DFT results

## stannite-type Cu$_{2}$FeSnSe$_{4}$, (001) plane strained biaxially by +1.5%, remaining dimensions unchanged
DFT-PBEsol results
avg. NN distance r$_{NN}$: 2.424 Å
minimum distance from Se to its nearest neighbors: 2.382 Å
longest Se bond length in the first coordination shell: 2.667 Å

## Fe$_{2}$As [No. 129], ferromagnetic
DFT-PBEsol results
cell volume per atom: 12.3 Å3/atom
expt.: Fe2As (P4/nmm): volume 13.10 Å³/atom (diffraction)

## L12-ordered CoPd$_{3}$, constrained to the Pd$_{3}$Ir lattice
DFT-PBE results
maximum atom-resolved spin moment: 2.093 μ_B
Poisson's ratio (Hill): 0.324
longitudinal wave speed c$_{L}$ in a polycrystal: 4.494 km/s
shear sound speed (polycrystalline): 2.292 km/s
Debye temperature from elastic wave velocities: 310.0 K
expt.: unstrained CoPd3 (alloy, Fm-3m): ordered moment 2 μB (for Co, neutron diffuse scattering)

## ZrSi$_{7}$C$_{8}$ [No. 6]
PET-OMAD-S (machine-learned potential) results
bulk modulus K: 197 GPa

## TiHfC$_{2}$ [No. 123]
PW91 results
cell volume per atom: 11.5 Å3/atom

## CdI2-type HfS$_{2}$
PET-OMat-S+D3(BJ) (machine-learned potential) results
bulk modulus K: 42 GPa
expt.: bulk modulus 31.9 GPa

## Ti$_{2}$NBr [No. 187]
DFT-PBE results
formation energy per atom: -0.81 eV atom⁻¹

## MgSnO2 [P4mm], at 4 GPa
rSCAN results
calculated E$_{g}$ (direct): 2.059 eV

## Ti$_{2}$O$_{3}$ [No. 167]
GFN1-xTB (tight binding) results
frequency of the lowest Γ-point optical mode (negative values denote imaginary frequencies): 150.6 cm⁻¹

## Ir$_{2}$CoAl$_{3}$ [No. 12]
SevenNet-0 (machine-learned potential) results
formation energy per atom: -0.85 eV atom⁻¹

## SrCd2As2 [P-3m1]
DFT-r2SCAN results
frequency of the lowest Γ-point optical mode (negative values denote imaginary frequencies): 61.57 cm⁻¹

## SrNbO2Se [P4/mmm]
DFT-PBE results
calculated band-gap energy: 0.00 eV

## Na$_{2}$Au$_{2}$TeSe [No. 99]
PET-MAD-S 1.6 (machine-learned potential) results
frequency of the lowest Γ-point optical mode (negative values denote imaginary frequencies): -60.86 cm⁻¹

## BaTi$_{2}$HfO$_{6}$ [No. 155], at p = 9 GPa
PET-OMat-S (machine-learned potential) results
cell volume per atom: 11.9 Å3/atom

## ScBiAl$_{2}$O$_{6}$ [No. 123]
MACE-MPA-0 (machine-learned potential) results
frequency of the lowest Γ-point optical mode (negative values denote imaginary frequencies): -287.2 cm⁻¹

## Ge$_{3}$C [No. 31]
PET-OMAD-S (machine-learned potential) results
formation energy per atom: 0.40 eV atom⁻¹

## Ga$_{5}$AlP$_{4}$As$_{2}$ [No. 156]
WC results
remark: doubtful: it includes the strain energy of another functional's geometry
formation energy per atom: -0.23 eV atom⁻¹

## anatase HfO$_{2}$, -1% equibiaxial strain in (001)
vdW-DF results
frequency of the lowest Γ-point optical mode (negative values denote imaginary frequencies): 110.4 cm⁻¹

## CoAgNi [No. 156]
revPBE results
remark: doubtful
magnetization M: 0.00 μB/atom

## MnFeNi$_{6}$ [No. 123], +1.5% equibiaxial strain in (100)
MEAM (force field) results
cell volume per atom: 11.4 Å3/atom

## ScNaF4 [R-3m], +1.6% uniaxial strain along [0001]
DFT-PBE results
strain energy E$_{s}$: 0.363 meV per atom
σ$_{uniaxial}$ (tensile > 0): 1.082 GPa

## InAlPAs [No. 160], +2% equibiaxial strain in (10-10)
PET-MAD-S 1.6 (machine-learned potential) results
strain energy E$_{s}$: 7.345 meV per atom
average of the two in-plane principal stresses (tension taken as positive): 2.407 GPa

## LiAu$_{3}$ [No. 139], +0.75% equibiaxial strain in (001)
DFT-PBE results
cell volume per atom: 16.9 Å3/atom
expt.: unstrained LiAu3 (Pm-3m): volume 15.68 Å³/atom (diffraction)

## PtPd$_{2}$Ni$_{3}$Si$_{3}$ [No. 6], -2% equibiaxial strain in (001)
DFT-PBE results
near-Fermi-level density of states (DOS, window half-width ≈ 0.2 eV): 0.220 states/eV per atom
strain energy E$_{s}$: 6.850 meV per atom
average of the two in-plane principal stresses (tension taken as positive): -4.102 GPa